First-principles data

* Pd3Pt3NiSn intermetallic (Amm2): PBEsol+DMFT calculated band gap 0.0 eV
* AgSb2Br12 (P-1): SevenNet-0 (machine-learned potential) (remark: doubtful: it includes the strain energy of another functional's geometry) energy of formation -0.5 eV per atom
* SrSn2 intermetallic (C2/m): HSE06 density of states within about 0.4 eV of the Fermi level 0.098 states/eV per atom
* TaCu5 (C2/m): MACE-MPA-0 (machine-learned potential) shear modulus (Hill average) 38.20 GPa, Young's modulus (Hill average) 105.2 GPa, energy relative to the P4/mmm structure 43.07 meV/atom, Poisson's ratio (Hill average) 0.377, longitudinal speed of sound in a polycrystal 4.284 km/s, transverse speed of sound in a polycrystal 1.901 km/s
* uranium tin sulfide (USnS) (P4/nmm): HSE06 (remark: doubtful: the cells may be in different spin or electronic states, so their differences needn't come from the stated change) density of states within about 0.2 eV of the Fermi level 0.397 states/eV per atom, spin polarisation near the Fermi level 22.50 %, largest spin moment on one atom 2.591 μB
* Al2Se5 (C2/m), at 3 GPa: PET-MAD-S 1.6+D3(BJ) (machine-learned potential) volume 23 Å³ per atom
* TaMoSi2C4 (P3m1), P3m1 order with 20% unlike pairs: PET-MAD-S 1.6 (machine-learned potential) volume 12 Å³ per atom
* manganese platinum silicide (MnPt7Si2) (I4/mmm), -3% [001] uniaxial strain: r2SCAN density of states within about 0.2 eV of the Fermi level 0.389 states/eV per atom, spin polarisation near the Fermi level -2.76 %, largest spin moment on one atom 4.085 μB
* Ta6AgAu intermetallic (Pm-3): MS2 density of states within about 0.2 eV of the Fermi level 1.493 states/eV per atom
* AlB2-type TiB2, +1.2% [11-20] uniaxial strain: PBEsol volume 8 Å³ per atom [experiment: unstrained TiB2 (P6/mmm): volume 8.59 Å³/atom (diffraction)]
* In4PSb3 (R3m), -2.25% uniaxial strain along [0001]: r2SCAN density of states within about 0.2 eV of the Fermi level 0.041 states/eV per atom, energy relative to the unstrained cell 4.152 meV/atom, uniaxial stress, positive in tension -1.780 GPa
* CuAu-I-type MnPt, +1% equibiaxial strain in (100): AM05 net moment 0.0 μB per atom
* manganese carbide (Mn2C) (Pnnm), up-up-down-down magnetic structure: PBEsol density of states within about 0.4 eV of the Fermi level 1.329 states/eV per atom, largest spin moment on one atom 0.000 μB, energy relative to the parallel start 6.153 meV per Mn atom
* Mo2W2SeTe7 (Cm), +1% equibiaxial strain in (100): rev-vdW-DF2 energy relative to the unstrained cell 2.293 meV/atom, mean in-plane stress, positive in tension 1.521 GPa
* BiSb3P4Te4 (P1): MACE-MPA-0+D3(BJ) (machine-learned potential) lowest optical phonon at the zone centre (negative if imaginary) 27.30 cm⁻¹
* rock-salt ScN (Fm-3m), +1% biaxial strain in the (001) plane, other dimensions held: MACE-MPA-0 (machine-learned potential) (remark: without LO-TO splitting) top optical phonon 287 cm⁻¹ [experiment: ScN (Fm-3m): highest zone-centre phonon 340.7 cm⁻¹ (film, spectroscopic ellipsometry)]
* K3SF (Pm-3m): PBEsol volume 25 Å³ per atom
* 6H-Ta2Ba4O9 (P63/m), -2.4% [1-100] uniaxial strain: PBEsol volume 17 Å³ per atom [experiment: unstrained Ta2Ba4O9 (P63/m): volume 17.83 Å³/atom (diffraction)]
* C10H24Cu2N4O8 (P-1): LDA (remark: not the ground state) largest spin moment on one atom 0.000 μB
* Sb4Se3 (R-3m): PET-OMAD-S+D3(BJ) (machine-learned potential) elastic constant C44 39.74 GPa, Poisson's ratio (Hill average) 0.326
* cobalt platinum palladium silicide (CoPtPd2Si5) (P3m1), -1.5% [0001] uniaxial strain: PET-MAD-S 1.6 (machine-learned potential) volume 15 Å³ per atom
* Ga2MgSe2S2 (C2), constrained to the MgAl2Se2S2 lattice: r2SCAN mean distance to the nearest neighbour 2.351 Å, mean distance from the Ga site to its 4 nearest neighbours 2.359 Å
* rubidium potassium copper antimonide (RbK4CuSb2) (R-3m): PET-MAD-S 1.6 (machine-learned potential) energy of formation -0.5 eV per atom
* HfAlNbN3 (P-3m1), P-3m1 order with 33% unlike pairs: HSE06 (remark: doubtful: it includes the strain energy of another functional's geometry) energy of formation -1.3 eV per atom
* Mo3SnS2Se4Te2 (P3m1): rev-vdW-DF2 density 6.570 g/cm³, mean distance to the nearest neighbour 2.701 Å, lattice constant a 3.289 Å, lattice constant c 28.10 Å, mean distance from the Sn site to its 6 nearest neighbours 3.289 Å
* Zn5SeTe4 (I-4): SevenNet-0 (machine-learned potential) energy of formation -0.5 eV per atom
* Mg2CaSrAg2Si2N6 (C2): HSE06 density 4.943 g/cm³, mean distance to the nearest neighbour 1.982 Å, lattice constant a 5.766 Å, lattice constant b 9.823 Å, lattice constant c 6.398 Å, β of the conventional cell 99.33 °
* C12H14N4O6Hg (P-1), on the lattice of C12H14N4O6Zn: rVV10 mean electron mass 1.91 electron masses
* Ca2ScO3F (P4/nmm): r2SCAN hole mass (harmonic mean over directions) 1.701 m_e
* Zn4SbP3Br4 (Cm): PET-OMAD-S+D3(BJ) (machine-learned potential) (remark: without LO-TO splitting) top optical phonon 454 cm⁻¹
* WSiC2 (P63mc): PET-OMAD-S (machine-learned potential) elastic constant C44 57.88 GPa, Poisson's ratio (Hill average) 0.347, longitudinal speed of sound in a polycrystal 6.208 km/s, transverse speed of sound in a polycrystal 3.001 km/s, elastic Debye temperature 444.8 K
* Zn3In2Se6 (R3), +1.5% uniaxial strain along [11-20]: MACE-MPA-0 (machine-learned potential) energy relative to the unstrained cell 0.976 meV/atom, uniaxial stress, positive in tension 0.784 GPa